FeAuBrCl3 (space group P1) by r2SCAN+U+rVV10 -> magnetization M 0.0 μB/atom
BaYMn2O5 (space group P4/mmm, tetragonal) by r2SCAN+U -> magnetization M 0.0 μB/atom; vs measured: BaYMn2O5 (P4/nmm): saturation moment per atom = 0.1056 μB (powder, magnetization)